Calculated properties

Ni2Si (Pnma) by DFT (r2SCAN) => square root of the Fermi-surface average of v_F² 3.97 10⁵ m/s
CdHgBaSb2 (Pnma, orthorhombic), temperature: 600, bands: hse06, carriers: electrons, doping: 19 by r²SCAN's bands fitted to HSE06's (with spin-orbit coupling) => band gap used in the calculation (HSE06 with spin-orbit coupling) 0.18 eV
Ba4SrSn5O15 (P4/mmm) by hybrid DFT (HSE06) => Nv*K* for holes (HSE06) 1.3, minimum effective mass of holes over all directions at the HSE06 level 1.84 m_0, largest principal hole effective mass (HSE06) 8.00 m_0, minimum same-k energy spacing between the topmost valence band and the next near the valence band maximum in HSE06 0.01 eV, assured HSE06 complexity factor for holes 1.2, assured HSE06 hole DOS effective mass 2.53 m_0
ZnGeN2 (Pna21, orthorhombic) by Boltzmann equation in r²SCAN => ratio of coherence conductivity κc to total lattice thermal conductivity κL at room temperature (BTE with the r2SCAN functional) 1.02 %, anisotropy factor κ_lat(max)/κ_lat(min) at room temperature from the BTE with the r2SCAN meta-GGA 1.25, lowest principal lattice thermal conductivity at room temperature from the phonon Boltzmann equation with r2SCAN force constants 52.36 W m-1 K-1, mean ratio of phonon line width to phonon frequency at room temperature (DFT-BTE, r2SCAN) 0.66 %, direction-averaged lattice contribution to the thermal conductivity at room temperature from Boltzmann transport theory at the r2SCAN level 57.63 W m-1 K-1, r²SCAN κl,avg at room temperature and grain size d = 20 nm 5.9 W m-1 K-1
ordered Sc0.2Al0.8N (R3m, rhombohedral), (11-23)-oriented surface by DFT (r2SCAN) (remark: may be polar) => surface formation energy 2.31 J m⁻²
Be2BPN4 (Pmm2, orthorhombic), temperature: 300 by Boltzmann equation in PET-MAD, on a structure that the potential relaxed and DFT didn't => direction-averaged lattice thermal conductivity at room temperature from the phonon BTE with a machine-learning interatomic potential 209.77 W m-1 K-1, highest principal lattice thermal conductivity at room temperature from the Peierls–Boltzmann equation with a machine-learned force field 307.61 W m-1 K-1, lattice thermal conductivity along the least conductive direction at room temperature (BTE, machine-learned potential) 152.48 W m-1 K-1, max-to-min anisotropy ratio of the phonon thermal conductivity at room temperature from BTE calculations with a machine-learned force field 2.02, average lattice thermal conductivity without isotope scattering at room temperature from the Boltzmann transport equation with a machine-learned interatomic potential 221.46 W m-1 K-1, mean frequency-normalised phonon linewidth at room temperature from MLIP-based Boltzmann transport 0.16 %
O3-NiO2 by DFT (r2SCAN) => cell volume per atom 10.3 Å3/atom
W7Sc8Gd8TeO48 (P1, triclinic) by DFT (r2SCAN) => calculated electronic band gap 2.40 eV
InCeNSe2 (R-3m, rhombohedral), carriers: electrons by hybrid DFT (HSE06) => minimum vertical separation between the two lowest conduction bands near the CBM (HSE06, up to 5 eV) 0.04 eV
N3H12RbGe4Br12 (P1, triclinic) by hybrid DFT (HSE06) => calculated electronic band gap 2.21 eV
La6Sr21O26 (Imm2, orthorhombic) by DFT (r2SCAN) => bulk elastic modulus 92 GPa
B31 NiSi by DFT (r2SCAN) => bulk elastic modulus 181 GPa; vs lab value: bulk modulus = 165 GPa (powder, 300 K, synchrotron X-ray diffraction in a diamond anvil cell)
NbTiO3 (R-3, rhombohedral) by DFT (r2SCAN) => cell volume per atom 11.0 Å3/atom
In5Bi3 (I4/mcm) by G0W0 from r²SCAN => inelastic lifetime τ of 2 eV electrons in the G0W0 approximation 11.3 fs, G0W0 electron inelastic mean free path at 2 eV 7.6 nm, G0W0 electron inelastic mean free path at 5 eV 1.5 nm, G0W0 hole lifetime at 2 eV 5.4 fs, G0W0 hole inelastic mean free path at 2 eV 3.7 nm
BeZr4B7 (P-6m2, hexagonal) by DFT (r2SCAN) => mass per unit volume 5.87 g/cm^3, E_compound − E_competing phases 5 meV per atom, cohesive energy (E_coh) 6.79 eV per atom, N(EF) 0.16 per eV per atom
ZnCuYAs2 (P3m1, trigonal), (0001)-oriented surface by DFT (r2SCAN) (remark: may be polar) => surface formation energy 0.63 J m⁻²